First-principles data

Ba₂RuSnO₆ (P4/mmm)
functional: DFT (PBE)
mean atomic volume: 14 A^3/atom

WSiO₄ (I4̄m2)
functional: PET-OMat-S (machine-learned potential)
mean atomic volume: 18 A^3/atom

ordered GaP₀.₂₅As₀.₇₅ (P3m1)
functional: DFT (PBE)
mean atomic volume: 23 A^3/atom

Ba₂SrTi₃O₉ (P4/mmm), -0.5% uniaxial strain parallel to [001]
functional: rigid-ion Morse (force field)
mean atomic volume: 13 A^3/atom

Ru₃Co₂Al₅ (P2/m)
functional: SevenNet-0 (machine-learned potential)
mean atomic volume: 13 A^3/atom

Co₂TiAl₄ (Cm)
functional: DFT (PBEsol)
mean atomic volume: 13 A^3/atom

HfWO₄ (P2₁/c)
functional: DFT (LDA)
mean atomic volume: 12 A^3/atom

CaZn₂ (P6₃/mmc)
functional: PET-OMat-S (machine-learned potential)
mean atomic volume: 20 A^3/atom

Ga₆SbPTe₄ (C2/m)
functional: DFT (PBEsol)
mean atomic volume: 23 A^3/atom

CaAgAs (P63/mmc), +3% uniaxial strain along [11-20]
functional: SevenNet-l3i5 (machine-learned potential)
mean atomic volume: 23 A^3/atom
measured: unstrained CaAgAs (P-62m): volume = 21.32 Å³/atom (diffraction)

B2 NiAl (Pm-3m), +2.4% uniaxial strain along [001]
functional: DFT (PBE)
mean atomic volume: 12 A^3/atom
measured: unstrained NiAl (Pm-3m): volume = 11.96 Å³/atom (diffraction)

Cr3VSi4 (R3)
functional: DFT (PBE)
mean atomic volume: 12 A^3/atom

TaMoS₂Se₂ (P6̄m2)
functional: PBE+D3(BJ)
mean atomic volume: 19 A^3/atom

Ta₃Nb₄N₇ (I4/mmm)
functional: MACE-MPA-0 (machine-learned potential)
mean atomic volume: 11 A^3/atom

BaPbHf2O6 (Amm2)
functional: SevenNet-0 (machine-learned potential)
mean atomic volume: 15 A^3/atom

Ag (C2/m), (001) in-plane biaxial strain of +2.4%
functional: CHGNet 0.3.0 (machine-learned potential)
mean atomic volume: 18 A^3/atom
measured: unstrained Ag (Fm-3m): volume = 17.06 Å³/atom (diffraction)